Computed values

At the SCAN level, tetragonal cerium ruthenium silicide CeRu2Si2 (I4/mmm, #139) shows a spin moment of Ce of 0.80 μB.
At the r2SCAN0 level, orthorhombic cesium cerium cadmium selenide CsCeCdSe3 (Cmcm, #63) shows a spin moment of Ce of 1.01 μB.
According to PBEsol, A-type Ce2O3 has a spin moment of Ce of 0.78 μB.
According to HSE06+D3, cubic cerium boride CeB6 (Pm-3m, #221) has a spin moment of Ce of 0.99 μB. Experiment gives it an ordered moment of 0.7 μB (CaB6 type, for Ce, 1.3 K).
According to AM05, orthorhombic cerium telluride CeTe3 (Cmcm, #63) has a spin moment of Ce of 0.67 μB.
According to MS2, orthorhombic cerium rhodium arsenide CeRhAs (Pnma, #62) has a spin moment of Ce of 0.00 μB.
At the MS2 level, hexagonal cerium cobalt boride CeCo3B2 (P6/mmm, #191) shows a spin moment of Ce of 0.59 μB and a spin moment of Co of 0.71 μB.
According to revPBE+D3, CeOs4P12 (Im-3) has a spin moment of Ce of 0.00 μB.
At the HSEsol level, cubic Ce-Pt compound CePt2 (Fd-3m, #227) shows a spin moment of Ce of 1.00 μB.
According to r2SCAN+D4, orthorhombic cerium nickel carbide CeNiC2 (Amm2, #38) has a spin moment of Ce of 0.74 μB. In experiments on it, the ordered moment is 0.25 μB (orthorhombic CeNiC2 type, for Ce, neutron diffraction).
According to rev-vdW-DF2, orthorhombic Ce-Pt compound CePt (Cmcm, #63) has a spin moment of Ce of 0.55 μB.
According to r2SCAN-L, CeB4 (P4/mbm) has a spin moment of Ce of 0.00 μB.
According to vdW-DF2, tetragonal cerium copper silicide CeCu2Si2 (I4/mmm, #139) has a spin moment of Ce of 0.83 μB. In experiments on it, the ordered moment is 0.1 μB (ThCr2Si2 type, for Ce, incommensurate spin-density-wave order, neutron diffraction).
According to B3LYP, monoclinic CePO4 (P21/c, #14) has a spin moment of Ce of 0.95 μB.
At the SCAN level, CeS (Fm-3m) shows a spin moment of Ce of 1.01 μB. As measured, it has an ordered moment of 0.57 μB (cubic, for Ce, 4.2 K).
At the r2SCAN+D4 level, monoclinic Tl2CeP2S7 (P21/c, #14) shows a spin moment of Ce of 0.99 μB.